Computed values

Q: What does PBEsol give for titanium phosphide [#225]?
A: The volume is 15.0 Å^3/atom.

Q: What does HSE06 give for lonsdaleite (C) [P63/mmc]?
A: The volume is 5.6 Å^3/atom.
Experiment gives C (P63/mmc) a volume of 5.56 Å³/atom (diffraction).

Task: estimate the PBEsol result for YRh2GeP [#107].
Answer: volume 16.2 Å^3/atom

Task: estimate the HSE12s result for Zr2S [P63/mmc] (at 2.5 GPa).
Answer: volume 19.8 Å^3/atom

Task: estimate the Stillinger-Weber (force field) result for Cd2HgS2Te [#8] (at 2 GPa).
Answer: volume 26.7 Å^3/atom

Task: estimate the PET-OMat-S+D3(BJ) (machine-learned potential) result for ordered In0.25Ga0.25Al0.5P0.5Sb0.25As0.25 [#8] (-3% biaxial strain in the (010) plane).
Answer: volume 23.3 Å^3/atom

Task: estimate the HSE06 result for Pb4MnSe2Te3 [#107] (-1.2% biaxial strain in the (001) plane) (remark: not the ground state).
Answer: volume 30.4 Å^3/atom

Task: estimate the Stillinger-Weber (force field) result for CdZnSeTe [Pmm2].
Answer: volume 28.0 Å^3/atom

Task: estimate the PET-OMat-S (machine-learned potential) result for IrO2 [Pa-3] (at 20 GPa).
Answer: volume 9.4 Å^3/atom
As measured, IrO2 (P42/mnm) at ambient pressure has a volume of 10.68 Å³/atom (diffraction).

Task: estimate the rVV10 result for Ge3Cl2Br4 [P-3m1].
Answer: volume 28.6 Å^3/atom

Task: estimate the r2SCAN result for Pd4Ag2Au3 [#71].
Answer: volume 16.3 Å^3/atom

Q: What does mBEEF give for TiRu2MoN4 [#164] (at 9 GPa)?
A: The volume is 9.6 Å^3/atom.